First-principles data

S3SeSnTi (#156) | PET-OMat-S+D3(BJ) (machine-learned potential) | elastic modulus C44: 12.22 GPa
Ca3Mn2O7 (Cmc21), +3% uniaxial strain along [001] | DFT (r2SCAN) | longest Mn bond length in the first coordination shell: 1.919 angstrom | average transverse strain: -0.813 %
Tl2SnCl6 (Fm-3m) | DFT-PBE (remark: doubtful) | directional harmonic mean hole mass ⟨1/m_h*⟩⁻¹: 1.820 m₀
8H-SZn (#186) | MACE-MPA-0 (machine-learned potential) | atomic volume: 20.2 Å^3/atom [experiment: volume = 19.71 Å³/atom (8-layer polytype, diffraction)]
wurtzite GaAs (P63mc), +1.2% biaxial strain in the (0001) plane | DFT (r2SCAN) (remark: without LO-TO splitting) | top zone-centre optical mode: 261 cm^-1 [experiment: GaAs (P63mc): highest zone-centre phonon = 267 cm⁻¹ (nanostructure, Raman scattering at room temperature)]
In2N7Sc5 (#12), C2/m ordering, 38% unlike pairs | DFT-PBE (remark: doubtful) | ε_s: 50.8
BiCl2PrTe2 (#99), uniaxially strained by +1% along [110] | PBE+D3 | net magnetization: 0.33 μB/atom
Mn2SbP4 (Pnma) | DFT-PBE | length of lattice vector a: 15.21 angstrom | unit-cell edge length b: 3.455 angstrom | c: 7.984 angstrom
Mn3FeNi12 (P4/mmm), +3% biaxial strain in the (001) plane | SevenNet-l3i5 (machine-learned potential) | atomic volume: 11.4 Å^3/atom
MoN3W2 (#38) | BLYP | lowest Γ-point phonon frequency excluding acoustic modes (imaginary reported as negative): 54.30 cm^-1
MoNiSi (#216) | revPBE | D(E) averaged from about 0.2 eV below to about 0.2 eV above E_F: 0.795 states/eV per atom | mean carrier speed at the Fermi energy: 1.882 10⁵ m/s | spin polarization near the Fermi level: 28.31 % | maximum local spin moment: 1.160 μ_B
Ba3Br8Ca (#221) | DFT-PBE | atomic volume: 37.0 Å^3/atom
FeMnPt6 (#123), +1.6% (100) biaxial strain, out-of-plane dimension fixed | SCAN | D(E) averaged from about 0.2 eV below to about 0.2 eV above E_F: 0.601 states/eV per atom | spin polarization near the Fermi level: 8.08 % | maximum local spin moment: 4.101 μ_B
CdPb3Te4 (#221), (001) in-plane biaxial strain of +1.6% | GFN1-xTB (tight binding) | atomic volume: 30.8 Å^3/atom
monoclinic P2W | DFT (r2SCAN) | D(E) averaged from about 0.2 eV below to about 0.2 eV above E_F: 0.240 states/eV per atom
Ge2Hg2Mn (#69) | DFT-PBEsol (remark: not the ground state) | net magnetization: 0.15 μB/atom
Sr2MgWO6 (I4/m), -1.2% biaxial strain in the (001) plane | DFT (LDA) (remark: doubtful) | directional harmonic mean hole mass ⟨1/m_h*⟩⁻¹: 2.050 m₀
Al2NP (#160) | DFT (LDA) | E_form: -0.89 eV/atom
Mn3FePt12 (P4/mmm) | PET-OMat-S (machine-learned potential) | elastic modulus C44: 99.65 GPa
TaNbMo2 (P2/m), +1.2% uniaxial strain along [100] | DFT-PBEsol | D(E) averaged from about 0.2 eV below to about 0.2 eV above E_F: 0.644 states/eV per atom | mean carrier speed at the Fermi energy: 6.216 10⁵ m/s | E(ε) − E(0): 0.838 meV atom⁻¹ | axial stress under uniaxial loading (tensile positive): 1.622 GPa
Si2Sn (#139) | DFT (LDA) | calculated E_gap: 0.00 eV
Cu4Ge2Zr3 (#189), uniaxially strained by +2% along [1-100], zero transverse strain | DFT-PBEsol | D(E) averaged from about 0.2 eV below to about 0.2 eV above E_F: 0.384 states/eV per atom | E(ε) − E(0): 3.986 meV atom⁻¹ | axial stress under uniaxial loading (tensile positive): 4.335 GPa
PdSn (#62) | AM05 | atomic volume: 19.1 Å^3/atom [experiment: volume = 18.74 Å³/atom (diffraction)]
MoW3 (#166), (11-20) in-plane biaxial strain of +2.4% | EAM (force field) | E(ε) − E(0): 27.98 meV atom⁻¹ | average of the two in-plane principal stresses (tension taken as positive): 11.21 GPa